First-principles data

compound & symmetry & system & method & result & experiment \\
\hline
magnesium germanium nitride & P3m1, trigonal & (0001)-plane biaxial strain: -0.5% & PET-MAD-S 1.6 (machine-learned potential) & wavenumber of the lowest-lying optical phonon at the Brillouin zone centre (negative if imaginary) 170.7 cm⁻¹ & - \\
aluminum nitride & F-43m, cubic & (111)-plane biaxial strain: -2% & PBEsol & wavenumber of the lowest-lying optical phonon at the Brillouin zone centre (negative if imaginary) 673.7 cm⁻¹ & - \\
RbCuAlN2 & P-4m2, tetragonal & - & PET-OMat-S (machine-learned potential) & wavenumber of the lowest-lying optical phonon at the Brillouin zone centre (negative if imaginary) 44.90 cm⁻¹ & - \\
AgLuS2 & R-3m, rhombohedral & - & revTPSS & wavenumber of the lowest-lying optical phonon at the Brillouin zone centre (negative if imaginary) 63.42 cm⁻¹ & - \\
ordered Hf0.5Zr0.5Se2 & I-4m2, tetragonal & -1.5% uniaxial strain parallel to [001] & PBEsol & wavenumber of the lowest-lying optical phonon at the Brillouin zone centre (negative if imaginary) 27.57 cm⁻¹ & - \\
CaB6 & Pm-3m & - & LDA & wavenumber of the lowest-lying optical phonon at the Brillouin zone centre (negative if imaginary) 123.2 cm⁻¹ & - \\
Mg5ZnO6 & P2/m, monoclinic & uniaxially strained by -3.6% along [001], zero transverse strain & PBE & wavenumber of the lowest-lying optical phonon at the Brillouin zone centre (negative if imaginary) 152.6 cm⁻¹; orientationally averaged electronic relative permittivity ε_r,∞ 3.401; static refractive index n(0) averaged over directions 1.844 & - \\
rutile tin dioxide & P42/mnm, tetragonal & shear strain of +2.4% between the [100] and [001] directions & rigid-ion Morse (force field) & wavenumber of the lowest-lying optical phonon at the Brillouin zone centre (negative if imaginary) 171.0 cm⁻¹ & - \\
ordered Hf0.5Zr0.5O2 & I-4m2, tetragonal & - & PBEsol & wavenumber of the lowest-lying optical phonon at the Brillouin zone centre (negative if imaginary) 124.8 cm⁻¹; orientationally averaged electronic relative permittivity ε_r,∞ 4.332; static refractive index n(0) averaged over directions 2.081 & - \\
ordered W0.5Mo0.5N & Pmm2, orthorhombic & - & PET-OMAD-S (machine-learned potential) & wavenumber of the lowest-lying optical phonon at the Brillouin zone centre (negative if imaginary) 123.2 cm⁻¹ & - \\
ordered AlP0.5As0.25Sb0.25 & Pmm2, orthorhombic & (010)-plane biaxial strain: -3% & r2SCAN & wavenumber of the lowest-lying optical phonon at the Brillouin zone centre (negative if imaginary) 74.36 cm⁻¹ & - \\
lead metaantimonate & P-31m, trigonal & (10-10)-plane biaxial strain: +2.4% & PBEsol & wavenumber of the lowest-lying optical phonon at the Brillouin zone centre (negative if imaginary) 54.29 cm⁻¹; orientationally averaged electronic relative permittivity ε_r,∞ 4.522; static refractive index n(0) averaged over directions 2.127 & unstrained PbSb2O6 (P-31m): refractive index 1.92 (at 589 nm, along c, immersion in Cargille liquids) \\